## Na₄GaI₅ (sodium gallium iodide) (space group I4/m)
r2SCAN results
remark: without LO-TO splitting
highest phonon wavenumber at q = 0 (without LO–TO splitting): 138 1/cm

## WZrMo2S8 (space group P-6m2)
HSE06+D3(BJ) results
lowest q = 0 optical phonon frequency ν_opt (minus sign if imaginary): 22.77 1/cm

## SrMgPdGe₂ (strontium magnesium palladium germanide) (space group I4̄m2), +1.5% shear strain between [100] and [001]
SCAN results
DOS near EF (about ±0.2 eV): 0.323 states/eV per atom

## Cu (space group Fm3̄m), -2% uniaxial strain along [001]
r2SCAN results
volume per atom: 11.4 Å³/atom
expt.: unstrained Cu (Fm-3m): volume = 11.50 Å³/atom (diffraction)

## VRuIr6 (space group P4/mmm)
OFR2 results
volume per atom: 13.9 Å³/atom

## PtAg₃ intermetallic (space group Pm3̄m), at 4 GPa
PBEsol results
remark: doubtful
DOS near EF (about ±0.2 eV): 0.302 states/eV per atom

## Si₂Ge₃C (space group Imm2), at 5 GPa
SevenNet-0 (machine-learned potential) results
remark: doubtful: it relaxed to a cell whose proportions differ from the given one's by over 8%
volume per atom: 17.1 Å³/atom

## CaPb₃Ga₄O₁₀ (calcium lead gallium oxide) (space group P1)
WC results
me*: 0.40 m_0